Computed values

C7H7N5O2S (space group P-1); r2SCAN+D3(BJ); volume 10.4 Å^3/atom [experiment: volume = 10.99 Å³/atom (296 K, diffraction)]
InGaAl₈As₄Bi₆ (space group #6); AM05; calculated energy gap 0.00 eV